Simulation summary

Formula, Symmetry, System, observed, Method, Remark, Highest optical phonon frequency at Γ [1/cm]
GeSi, No. 166, -1% uniaxial strain along [11-20], "Si0.5Ge0.5 (diamond-type random alloy, Fd-3m): highest zone-centre phonon = 490 cm⁻¹ (film, 300 K, Raman scattering)", PET-OMat-S (machine-learned potential), without LO-TO splitting, 458
L10 CuNi, -, +2% uniaxial strain along [100], -, PBEsol, without LO-TO splitting, 289